First-principles data

Formula, Space group, Case, Method, Remark, Calculated band gap [eV], experimental value
SnSe2, -, sheet, r2SCAN, -, 1.13, -
BaCa3O4, C2/m, keeping the SrCa3O4 lattice, HSE06@PBE, -, 4.56, -
BaAg2Se2, I4/mmm, (001) plane strained biaxially by +2%, HSE06@PBE, -, 1.09, -
GeSSe, Cc, [001] axis strained uniaxially by -1%, PBEsol, -, 1.77, -
brookite TiO2, Pbca, "+1% biaxial strain in (001), no Poisson relaxation", PBEsol, -, 2.34, "unstrained TiO2 (brookite, Pbca): band gap 3.0 eV"
CoAg2Cu, R3m, -, PBE, -, 0.00, -
rocksalt NaH, -, -, PBEsol, -, 3.60, -
LiZnPSe4, I-4, -, HSE06, -, 2.58, -
In2GaAlN4, Pc, (001) plane strained biaxially by -1.6%, HSE06@PBE, -, 2.09, -
SnO2, -, sheet, HSEsol, -, 4.30, -
Co4GeSi3, R3, (0001) plane strained biaxially by -1%, PBE, -, 0.00, -
BiSbSeTe2, -, "sheet, in-plane strain: +1%, biaxial", HSE06, -, 1.09, -
Ga3Al2N5, R3m, (0001) plane strained biaxially by +1.5%, BLYP+D3(BJ), -, 2.45, "Al0.4Ga0.6N (alloy, wurtzite, P63mc): band gap 4.22 eV (film, 295 K, optical transmission)"
δ-Pd2Al3, P-3m1, "+3% biaxial strain in the (11-20) plane, other dimensions held", PBE, -, 0.00, -
SrHfO3, Amm2, -, HSE06@PBE, -, 5.60, "SrHfO3 (cubic perovskite, Pm-3m): band gap 6.1 eV"
GeSiCSn, Pmn21, "uniaxial [001] strain of +2%, laterally clamped", PBEsol+D3(BJ), -, 0.00, -
In5Ga3N8, P-4, (001) plane strained biaxially by +1%, RPBE+D3, doubtful: so small a gap may close between the k-points, 0.07, -
MoTeSe, -, "sheet, on the lattice of SnTeSe", PBE, -, 0.00, -
Pb2ZrTiO6, I4mm, (100) plane strained biaxially by -2%, PBEsol, -, 2.04, -
As2FeAlO6, R3m, -, LDA, -, 0.55, -
CuAu-ordered InGaSb2, -, -, PBE+D3, -, 0.00, "Ga0.5In0.5Sb (alloy, F-43m): band gap 0.43 eV"
Ga3AlB2P6, P-6m2, -, vdW-DF-cx, -, 0.00, -
Mg7HgSe6Te2, Amm2, -, PBE0@PBE, -, 3.00, -
GeGa3SbS7, P3m1, -, LDA, -, 0.00, -